Simulation summary

| Crystal | Symmetry | Case | Functional | Remark | Result | experiment |
|---|---|---|---|---|---|---|
| Sr₂HfSnO₆ | P4/mmm, no. 123 | - | DFT-PBE | - | computed smallest direct gap 3.152 eV | - |
| CoPd | P4/mmm | - | MACE-MPA-0 (machine-learned potential) | - | volume 13 Å³/atom | - |
| ordered LiCd₀.₅Zn₀.₅P | R3m, no. 160 | ε_biax = -1% in the (0001) plane | DFT-PBEsol | - | strain normal to the (0001) plane 0.480 % | - |
| ordered Cd₀.₅Zn₀.₅Se₀.₅Te₀.₅ | Pmm2, no. 25 | ε_biax = -0.8% in the (100) plane | BLYP+D3 | without LO-TO splitting | highest zone-center phonon frequency 194 cm-1 | - |
| WTi₃Si₂Ge₂ | Pm, no. 6 | - | MACE-MPA-0 (machine-learned potential) | doubtful: it relaxed to a cell whose proportions differ from the given one's by over 8% | shear modulus (Hill average) 37.46 GPa; Young's modulus (Hill average) 102.6 GPa; Poisson's ratio (Hill average) 0.369; longitudinal speed of sound in a polycrystal 5.070 km/s; transverse speed of sound in a polycrystal 2.309 km/s; elastic Debye temperature 310.0 K | - |
| GeSi₂O₆ | C2, no. 5 | ε_biax = +2% in the (001) plane | rigid-ion Morse (force field) | - | energy relative to the unstrained cell 2.453 meV/atom; mean in-plane stress, positive in tension 1.382 GPa | - |
| YTaO₄ (yttrium orthotantalate) | P4̄m2, no. 115 | - | GW (G₀W₀@PBE) | - | computed smallest direct gap 4.127 eV | YTaO4 (C2/c): band gap = 5.0 eV (transmittance) |
| γ-YPS | - | - | r2SCAN+rVV10 | - | volume 13 Å³/atom | Y2Si2O7 (C2/m): volume = 12.92 Å³/atom (280 K, diffraction) |
| BiAlO₃ | R3̄, no. 148 | - | DFT-PBE | - | volume 16 Å³/atom | - |
| AgCuGa₂Se₄ | I4̄, no. 82 | pressure: 1.5 GPa | DFT-PBEsol | - | volume 23 Å³/atom | - |
| ordered Sn₀.₅Ge₀.₂₅Si₀.₂₅ | Pmm2, no. 25 | ε_[100] = -2.25%, uniaxial | DFT-PBE | - | volume 28 Å³/atom | - |
| BaSr2Ru3O9 | Cmmm | -3% biaxial strain in the (100) plane | DFT-PBE | - | lattice constant a 5.786 Å; lattice constant b 16.40 Å; lattice constant c 3.883 Å; density 6.850 g/cm³; mean distance to the nearest neighbour 2.112 Å; shortest distance from Sr to its first shell of neighbours 2.650 Å | - |
| H-phase Ti₂AlC | - | pressure: 3 GPa | DFT-PBEsol | - | density of states within about 0.2 eV of the Fermi level 0.344 states/eV per atom | - |
| LiAlS₂ (lithium aluminum disulfide) | P3m1, no. 156 | ε_biax = +3% in the (0001) plane | DFT-PBE | - | computed band gap 1.4 eV | - |
| CoNi₃Si₈ | R3̄m, no. 166 | +1% (0001) biaxial strain, out-of-plane dimension fixed | GFN1-xTB (tight binding) | - | energy relative to the unstrained cell 2.244 meV/atom; mean in-plane stress, positive in tension 2.346 GPa | - |
| Li₂ScInO₄ | I4̄m2, no. 119 | - | GW (G₀W₀@PBE) | - | computed band gap 4.6 eV | - |
| D022 niobium trialuminide | I4/mmm, no. 139 | ε_[001] = +1.2%, uniaxial | DFT-r2SCAN | - | volume 16 Å³/atom | - |
| MgGeO₂ | Amm2, no. 38 | pressure: 15 GPa | DFT-PBEsol | - | computed smallest direct gap 1.276 eV | - |
| CoNi₃GeSi₃ | Pm, no. 6 | - | MACE-MPA-0 (machine-learned potential) | without LO-TO splitting | highest zone-center phonon frequency 359 cm-1 | - |
| HgZn₅S₄Se₂ | Cm, no. 8 | ε_biax = +0.5% in the (001) plane | DFT-PBE | - | computed smallest direct gap 0.810 eV | - |
| Ge2SSe | - | sheet, +2% biaxial strain in its plane | DFT-PBE | doubtful: it relaxed to a cell whose proportions differ from the given one's by over 8% | computed smallest direct gap 1.645 eV | - |
| Pb₂HfSnO₆ | P4mm, no. 99 | - | HSE03 | - | computed band gap 3.3 eV | - |
| Al3P2As | P3m1 | -1.2% biaxial strain in the (0001) plane | HSE06@PBE | - | computed smallest direct gap 3.241 eV | - |
| HfSiO₄ (hafnium(IV) silicate) | Cmmm, no. 65 | ε_biax = +1.2% in the (100) plane | PET-MAD-S 1.6 (machine-learned potential) | - | energy relative to the unstrained cell 4.513 meV/atom; mean in-plane stress, positive in tension 5.972 GPa | - |